First-principles data

As measured, Cs2PbSnI6 (alloy, Pnma) has a band gap of 1.35 eV (film, optical absorption onset). According to PBE+D3(BJ), Cs2PbSnI6 (space group P4/m) (at 4 GPa) (remark: doubtful: the gap is so narrow that the bands may be crossed or inverted) has a computed direct gap Eg,dir of 0.067 eV. According to RPBE, monoclinic silicon dioxide (space group Cc, monoclinic) (at 4 GPa) (remark: doubtful) has a harmonic average of the effective mass of holes over crystal directions of 2.893 m0.